Simulation summary

terbium chromium oxide TbCrO$_3$ in Pnma, No. 62 by HSE (remark: 4f levels left out) => calculated bandgap 4.42 eV; vs measured: optical gap 3.27 eV (from a Tauc plot for a direct gap, at an unstated temperature, by diffuse reflectance, on a powder)
magnesium rhodium silicide Mg$_2$Rh$_3$Si in Cmmm, No. 65 by r²SCAN => calculated bandgap 0.00 eV
FeTiO3 in Cc by r2SCAN+U => maximum on-site magnetic moment 3.40 μB, J$_s$ 0.00 T, energetic preference for ferromagnetism over the lowest-lying alternative ordering -23 meV per magnetic atom; vs measured: FeTiO3 (R-3): ordered moment 4 μB (for Fe, approximate, neutron diffraction)
cubic perovskite MgAgF$_3$ by HSE => calculated E$_g$ (direct) 4.93 eV, calculated band gap with SOC 4.06 eV